Ca₂Au₅Al₂ (P4/mmm, no. 123), +1% equibiaxial strain in (100) by r²SCAN => volume 20.5 Å³/atom
ScRhSnAl₄ (P4/mmm, no. 123), -0.5% equibiaxial strain in (100) by HISS => volume 17.5 Å³/atom
Ti₄RuCo₄Ni (P4/mmm, no. 123) by PBEsol => volume 12.4 Å³/atom
PtAg (Pm-3m) by PET-MAD-S 1.6 (machine-learned potential) => volume 16.4 Å³/atom
TiMoS3Se (R3m) by GFN1-xTB (tight binding) (remark: doubtful: it relaxed to a cell whose proportions differ from the given one's by over 8%) => volume 17.9 Å³/atom
elemental nitrogen (N) (Cmcm, no. 63), under 1.5 GPa pressure by r2SCAN+D3(BJ) => volume 16.3 Å³/atom
Sc₄PtAg₃ (P4/mmm, no. 123) by PBEsol => volume 18.8 Å³/atom
C₅H₉Cl₄Hg₂NO₂ (P1, no. 1) by rVV10 (remark: doubtful: the cell isn't fully relaxed) => volume 13.4 Å³/atom [experiment: volume 13.73 Å³/atom (293 K, diffraction)]
pyrite-type platinum dinitride, +0.8% equibiaxial strain in (001) by PET-MAD-S 1.6 (machine-learned potential) => volume 9.5 Å³/atom
HfTa3SiC2 (Cmcm) by HSE03 => volume 13.8 Å³/atom
Fe₃Co₂Ni₇ (C2, no. 5), +2% equibiaxial strain in (001) by PBEsol => volume 10.9 Å³/atom
C8H7IO2Ru (P-1) by r2SCAN+D3(BJ) => volume 12.6 Å³/atom [experiment: volume 13.41 Å³/atom (298 K, diffraction)]
Ti3GeO (Pm-3m) by TM (remark: doubtful) => volume 13.7 Å³/atom
TaVIr₁₀ (Imm2, no. 44), +3.6% equibiaxial strain in (001) by PBEsol => volume 14.8 Å³/atom
Hf₂CN₄ (P3̄m1, no. 164) by PBEsol => volume 12.1 Å³/atom
ScGeIO6 (P312) by WC (remark: doubtful: it relaxed to a cell whose proportions differ from the given one's by over 8%) => volume 11.5 Å³/atom
Cu₇Cd (Fm3̄m, no. 225) by LDA => volume 12.0 Å³/atom
Y3Ni2MnAl3 (P-62m) by r²SCAN => volume 18.8 Å³/atom
Y4CGa2 (I4/mmm) by HSE06 => volume 24.1 Å³/atom
CdIn₂SiO₆ (R3, no. 146), +3% axial strain in the [0001] direction by r²SCAN => volume 11.4 Å³/atom
C₁₂H₈N₂S₄ (P1̄, no. 2) by HSE06+D3(BJ) => volume 11.7 Å³/atom
Co₃Si (P6₃/mmc, no. 194) by GFN1-xTB (tight binding) => volume 10.5 Å³/atom
ScPbIO₆ (P312, no. 149) by r²SCAN => volume 14.7 Å³/atom
H₄MnBi₃NS₆ (R3, no. 146) by r²SCAN => volume 20.0 Å³/atom
Ta₆MoW₄Rh (Imm2, no. 44) by SevenNet-l3i5 (machine-learned potential) => volume 16.9 Å³/atom
C15 TaCo₂ (Fd3̄m, no. 227) by EAM (force field) => volume 13.0 Å³/atom [experiment: volume 12.59 Å³/atom (diffraction)]
Rh₃NiAl₄ (P4/mmm, no. 123) by PBEsol => volume 12.8 Å³/atom
RbMg₄Sb₃ (P4/mmm, no. 123) by HSE06 => volume 31.4 Å³/atom
ordered Mg₃PdAl₀.₅Ga₀.₅ (Pmm2, no. 25), -0.5% axial strain in the [010] direction by SevenNet-0 (machine-learned potential) (remark: doubtful: it relaxed to a cell whose proportions differ from the given one's by over 8%) => volume 19.5 Å³/atom
Mn₃CoFe₆Ni₆ (I4mm, no. 107) by PBEsol => volume 10.9 Å³/atom
Sn₄PbSe₅ (I4/m, no. 87), +2.4% axial strain in the [100] direction by SG4 => volume 26.9 Å³/atom
PbReF₆ (R3̄m, no. 166) by SevenNet-0 (machine-learned potential) => volume 14.6 Å³/atom